DFT results

1. rhombohedral GaAlO3 [#160]: GW (G0W0@PBE) theoretical Eg 5.1 eV [measured: GaAlO3 (alloy, R-3c): band gap = 6.45 eV (film, XPS energy-loss onset)]